Task: estimate the DFT (PBEsol) result for Sr4ZnCdSn4O2S12 in P-4.
Answer: K0 43 GPa

Task: estimate the PET-OMat-S (machine-learned potential) result for rhombohedral Pb2RuCaO6 in R-3, no. 148 (+3% uniaxial strain along [1-100]).
Answer: volume per atom 14.4 Å³ per atom

Task: estimate the HSE06 hybrid DFT result for SnSiO4 in R3m (remark: doubtful: two programs disagree under PBEsol).
Answer: E − E(F-43m ordering) 2.433 meV/atom

Q: What does r2SCAN meta-GGA give for tetragonal YLaLi2S4 in I-4m2, no. 119?
A: The volume per atom is 22.3 Å³ per atom.

Q: What does DFT (PBEsol) give for rhombohedral LuSiO in R-3m, no. 166?
A: The computed minimum direct band gap is 1.036 eV.

Task: estimate the r2SCAN meta-GGA result for cubic Mn6Hf2B in Fm-3m, no. 225.
Answer: ΔHf -0.11 eV atom⁻¹

Task: estimate the DFT-LDA result for hexagonal ZrPo in P6_3/mmc, no. 194 (+1% uniaxial strain along [1-100]).
Answer: lowest zone-centre optic mode frequency (negative when imaginary) 96.18 cm^-1

Q: What does DFT-LDA give for orthorhombic InAu2 in Pnma, no. 62 (on the lattice of Pd2In)?
A: The N(E) within ~0.4 eV of EF is 0.261 states/eV per atom.

Task: estimate the HSE06 hybrid DFT result for monoclinic PbGe3Se6 in Pm, no. 6.
Answer: N(E) within ~0.2 eV of EF 0.222 states/eV per atom

Task: estimate the r2SCAN meta-GGA result for monoclinic Al6NiTi in C2, no. 5 (-2.4% uniaxial strain along [100]).
Answer: volume per atom 14.6 Å³ per atom

Task: estimate the HSE06 hybrid DFT result for tetragonal InZr2Hf in P4/mmm, no. 123.
Answer: N(E) within ~0.2 eV of EF 0.633 states/eV per atom

Task: estimate the SevenNet-0 (machine-learned potential) result for V4Ir4Zn3Cu in I4mm.
Answer: lowest zone-centre optic mode frequency (negative when imaginary) 22.50 cm^-1

Task: estimate the DFT (PBEsol) result for monoclinic WNiSe4 in P2/c, no. 13 (-1.5% uniaxial strain along [100]).
Answer: N(E) within ~0.4 eV of EF 0.627 states/eV per atom, energy relative to the unstrained structure 1.232 meV/atom and uniaxial tensile stress (negative in compression) -1.365 GPa

Task: estimate the mTASK result for hexagonal Co3Ir3Nb2 in P-6m2, no. 187 (on the lattice of Mo2Ir3Co3).
Answer: N(E) within ~0.2 eV of EF 0.784 states/eV per atom, spin polarisation near the Fermi level -61.62 % and maximum atom-resolved spin moment 1.692 Bohr magnetons

Q: What does r2SCAN meta-GGA give for Co3Pt2PdNi2 in Pmmm?
A: The volume per atom is 12.6 Å³ per atom.

Task: estimate the HSE12 result for V2Mn4GeSi in P4/mmm.
Answer: N(E) within ~0.2 eV of EF 0.443 states/eV per atom, Hill-averaged shear modulus GH 58.74 GPa, modulus of elasticity (Hill average) 164.3 GPa, elastic stiffness constant C11 339.8 GPa, elastic stiffness constant C12 285.5 GPa and elastic stiffness constant C13 182.5 GPa

Task: estimate the PBEsol+DMFT result for tetragonal Ni2CaAs2 in P4/nmm, no. 129 (-4.5% biaxial strain in the (001) plane, other dimensions held).
Answer: computed band gap Eg 0.00 eV
Experiment gives unstrained Ni2CaAs2 (I4/mmm) a band gap of 0 eV (a metal, no gap).

Task: estimate the r2SCAN meta-GGA result for orthorhombic ordered In0.5Ga0.5Te in I222, no. 23 (at 2 GPa).
Answer: lattice parameter a 6.892 Å, length of lattice vector b 8.152 Å, cell parameter along the c axis 8.221 Å, calculated density 6.323 g/cc, mean nearest-neighbour (NN) spacing 2.855 Å and shortest Ga–neighbor distance in the first coordination shell 2.648 Å

Q: What does r2SCAN meta-GGA give for 51R-silicon carbide in R3m, no. 160 (+2.4% uniaxial strain along [0001]) (remark: doubtful: the result may have an error that comes from the set-up or the analysis)?
A: The average electron effective mass is 0.58 m0.
Measurements on unstrained SiC (phase not stated) find an electron mass of 0.6 m_e.

Task: estimate the r2SCAN meta-GGA result for trigonal magnesium hexafluorotitanate (MgTiF6) in P-31c, no. 163.
Answer: ΔHf -3.77 eV atom⁻¹

Q: What does SOGGA give for trigonal MgTi3Zr3Hf in P3m1, no. 156?
A: The N(E) within ~0.4 eV of EF is 1.162 states/eV per atom.

Q: What does DFT (PBEsol) give for Mo5Fe3Ni2 in Cm (at 10 GPa)?
A: The N(E) within ~0.2 eV of EF is 1.029 states/eV per atom, the spin polarisation near the Fermi level is -6.02 % and the maximum atom-resolved spin moment is 0.844 Bohr magnetons.

Task: estimate the BLYP result for MAX-phase GaTa2C (-1% biaxial strain in the (0001) plane).
Answer: volume per atom 14.8 Å³ per atom

Task: estimate the HSE06 hybrid DFT result for tetragonal ScAgF4 in P4/mmm, no. 123 (remark: doubtful).
Answer: hole eff. mass (directional harmonic avg.) 4.080 m0